| compound | symmetry | case | experiment | functional | remark | result |
|---|---|---|---|---|---|---|
| Pb2SbPO6 | Pmm2 | - | - | PBEsol | - | CBM effective mass 0.36 mₑ |
| gray antimony (Sb) | - | -1% biaxial strain in the (0001) plane | - | PBE | - | E_strain 1.842 meV per atom; mean biaxial stress (tension positive) -0.865 GPa |
| Ba2ZrPbO6 | P4/mmm | +3% uniaxial strain along [001], other dimensions held | - | PBE0@PBE | - | calculated lowest direct bandgap 2.463 eV |
| trigonal Bi2SbTe3 | P3m1 | -1% biaxial strain in the (0001) plane | - | PBE+D3(BJ) | - | E_strain 1.367 meV per atom; mean biaxial stress (tension positive) -0.675 GPa |
| cubic Ag2NiSn | Fm-3m | at 6 GPa | - | PBE | - | near-Fermi-level density of states (DOS, window half-width ≈ 0.2 eV) 0.456 states/eV per atom; mean magnitude of the group velocity on the Fermi surface 7.171 10⁵ m/s |
| tetragonal HfZr2SnO8 | I-4 | - | - | PBEsol | - | formation energy from the elements -3.10 eV atom⁻¹ |
| tetragonal ordered AlP0.6As0.4 | I-4m2 | -0.75% biaxial strain in the (110) plane | - | PBEsol | - | calculated bandgap energy 1.25 eV |
| orthorhombic ditantalum pentoxide (Ta2O5) | Cmmm | +1.5% uniaxial strain along [001] | unstrained Ta2O5 (orthorhombic): density 8 g/cm³ | PBE | - | unit-cell edge length a 3.852 Å; unit-cell parameter b 13.11 Å; unit-cell edge length c 3.935 Å; crystallographic density Dx 7.384 g/cm^3; ⟨dNN⟩ 1.949 Å; minimum distance from O to its nearest neighbors 1.906 Å |
| trigonal Zn3CTe | P3m1 | - | - | PBEsol | - | crystallographic density Dx 6.869 g/cm^3; ⟨dNN⟩ 2.262 Å; unit-cell edge length a 3.714 Å; unit-cell edge length c 6.795 Å; average Te-site bond length (3 nearest neighbors) 2.663 Å |
| tetrataenite (NiFe) | - | - | Fe0.5Ni0.5 (alloy, Fm-3m): ordered moment 2.54 μB (single crystal, for Fe, 300 K, disordered, neutron scattering) | RPBE | - | near-Fermi-level density of states (DOS, window half-width ≈ 0.4 eV) 0.691 states/eV per atom; spin polarization P close to the Fermi level -39.76 %; maximum local spin moment 2.664 μB |
| monoclinic ordered GaP0.875Sb0.125 | Cm | - | - | PBE | - | minimum distance from P to its nearest neighbors 2.337 Å; first-shell P bond distance (max.) 2.447 Å |
| hexagonal Ti12In2SnSi | P-6m2 | - | - | PBEsol | - | formation energy from the elements -0.29 eV atom⁻¹ |
| W3S4Se2 | - | sheet, +1.2% biaxial strain in its plane | - | r²SCAN | - | CBM effective mass 0.29 mₑ |
| B2 AuY | Pm-3m | - | - | PBEsol | - | B0 96 GPa |
| W2C | Pbcn | -2.4% biaxial strain in the (001) plane, other dimensions held | - | MACE-MPA-0 (machine-learned potential) | - | E_strain 39.10 meV per atom; mean biaxial stress (tension positive) -21.73 GPa |
| orthorhombic In2Al2N3P | Pmm2 | +2.25% biaxial strain in the (001) plane | - | r²SCAN | - | cell volume per atom 15.1 Å³ per atom |
| 2H-WSSe | - | +1.5% shear strain between [1-100] and [11-20] | - | GFN1-xTB (tight binding) | - | E_strain 1.036 meV per atom; shearing stress (τ) 1.245 GPa |
| NaPb2LaTi4O12 | P-42m | - | - | vdW-DF-C09 | - | calculated lowest direct bandgap 1.784 eV |
| rock-salt CrN | Fm-3m | -1% uniaxial strain along [111] | - | r²SCAN | not the ground state; doubtful: the average over energy may be far from the value at the Fermi level itself, and can even change the other way | near-Fermi-level density of states (DOS, window half-width ≈ 0.2 eV) 0.380 states/eV per atom |
| hexagonal ordered Si0.5Ge0.5 | P6_3/mmc | - | - | SevenNet-0 (machine-learned potential) | doubtful: it relaxed to a cell whose proportions differ from the given one's by over 8% | cell volume per atom 17.9 Å³ per atom |
| hexagonal indium mononitride | - | - | bulk modulus 139 GPa (wurtzite, from measured elastic constants) | PBE+D3(BJ) | - | B0 128 GPa |
| indium(II) telluride (InTe) | - | two-dimensional crystal, +1% uniaxial strain in its plane, at right angles to a shortest lattice vector | - | PBE | - | calculated lowest direct bandgap 1.332 eV |
| hexagonal NbW3S8 | P-6m2 | +2.4% biaxial strain in the (0001) plane | - | PBE+D3(BJ) | doubtful: the average over energy may be far from the value at the Fermi level itself, and can even change the other way | near-Fermi-level density of states (DOS, window half-width ≈ 0.4 eV) 0.192 states/eV per atom |
| TiO2-II | Pbcn | - | a = 4.531, b = 5.501, c = 4.906 Å (powder, on the paper's own axes), density 4.37 g/cm³ (srilankite) | LDA | - | unit-cell edge length a 4.505 Å; unit-cell parameter b 5.445 Å; unit-cell edge length c 4.854 Å; crystallographic density Dx 4.455 g/cm^3; ⟨dNN⟩ 1.863 Å; minimum distance from O to its nearest neighbors 1.863 Å |
| rutile chromium(IV) oxide | P4_2/mnm | -2.4% biaxial strain in the (110) plane | unstrained CrO2 (rutile, P42/mnm): density 4.89 g/cm³ (X-ray density); unstrained CrO2 (tetragonal, P42/mnm): a = 4.41, c = 2.91 Å | PBEsol | - | unit-cell edge length a 4.371 Å; unit-cell edge length c 2.825 Å; crystallographic density Dx 5.171 g/cm^3; ⟨dNN⟩ 1.855 Å; minimum distance from Cr to its nearest neighbors 1.835 Å; first-shell Cr bond distance (max.) 1.896 Å |
| trigonal copper indium disulfide (CuInS2) | P3m1 | - | CuInS2 (I-42d): formation enthalpy -222 kJ/mol (give or take 0.034, from 902 to 1,110 K, by Knudsen-cell mass spectrometry) | PBE+D3 | - | formation energy from the elements -0.51 eV atom⁻¹ |
| tetragonal ThBi2 | P4/nmm | at 4 GPa | ThBi2 (P4/nmm) at ambient pressure: a = 4.492, c = 9.298 Å (diffraction) | r²SCAN | - | unit-cell edge length a 4.477 Å; unit-cell edge length c 9.152 Å; crystallographic density Dx 11.77 g/cm^3; ⟨dNN⟩ 3.227 Å; minimum distance from Th to its nearest neighbors 3.257 Å; first-shell Th bond distance (max.) 3.394 Å |
| rhombohedral CaAu2ZrSn2 | R3m | - | - | PBE | - | formation energy from the elements -0.64 eV atom⁻¹ |
| monoclinic ZrTiV2O8 | Cm | - | - | PBEsol | - | crystallographic density Dx 4.169 g/cm^3; ⟨dNN⟩ 1.844 Å; unit-cell edge length a 12.43 Å; unit-cell parameter b 3.774 Å; unit-cell edge length c 6.559 Å; conventional unit cell angle β 107.3 ° |
| monoclinic NaCo5O3F5 | Cm | - | - | PBE | not the ground state | maximum local spin moment 2.478 μB |
| monoclinic Li4Ti5Ni3O16 | Cm | - | - | r²SCAN | - | magnetic moment per atom 0.14 Bohr magnetons per atom |
| orthorhombic Ta2NbCN2 | Imm2 | -2% biaxial strain in the (001) plane | - | PBE | - | cell volume per atom 11.5 Å³ per atom |